First-principles data

According to HSE12s, CoSi (P21/c) has a density of states within about 0.2 eV of the Fermi level of 0.080 states/eV per atom.
At the SOGGA11 level, monoclinic Ag2Al2SSe3 (C2) shows a mean electron mass of 0.22 m_e.
At the r²SCAN+SOC level, BaZnO2 (P3121) (-1.2% uniaxial strain along [0001]) shows a volume of 16.7 Å³/atom. In the lab, unstrained BaZnO2 (P3121) shows a volume of 16.84 Å³/atom (diffraction).
According to PBEsol, monoclinic TaPtGe (P21/m) has a calculated band gap of 0.00 eV.